Compound, Space group, Case, Theory, Volume [A^3/atom], observed
Ag3Zn, Pm-3m, -, DFT (PBE), 17.0, -
tetragonal NbAlO₄, "P4̄m2, No. 115", under 2 GPa pressure, optB88-vdW, 9.9, -
Cd4Hg2SeS5, P3m1, +3% biaxial strain in the (11-20) plane, PET-OMAD-S+D3(BJ) (machine-learned potential), 25.4, -
Cu2NiPb, Fm-3m, -, DFT (PBEsol), 14.2, -
TiO₂(B), "C2/m, No. 12", +2.4% biaxial strain parallel to (001), GFN1-xTB (tight binding), 10.9, unstrained TiO2 (P42/mnm): volume 10.41 Å³/atom (diffraction)
WTiC, Pna21, -, DFT (PBE), 12.6, -
PtInSn, F-43m, -, PET-OMat-S (machine-learned potential), 22.8, -
Mo, Im-3m, -, PBE+D3(BJ)-ATM+SOC, 15.4, volume 15.59 Å³/atom (diffraction)
cubic AlCuRu, "F4̄3m, No. 216", +3% biaxial strain parallel to (111), DFT (PBE), 15.4, -
hexagonal ScTe, "P6₃/mmc, No. 194", +1% uniaxial strain parallel to [0001], DFT (r2SCAN), 25.6, "unstrained ScTe (P63/mmc): volume 24.71 Å³/atom (293 K, diffraction)"
rhombohedral GeS, "R3m, No. 160", -0.75% biaxial strain parallel to (0001), DFT (PBE), 21.0, unstrained GeS (Pnma): volume 20.48 Å³/atom (diffraction)
trigonal ZnCdMg₂O₄, "P3m1, No. 156", under 3 GPa pressure, DFT-LDA, 12.2, -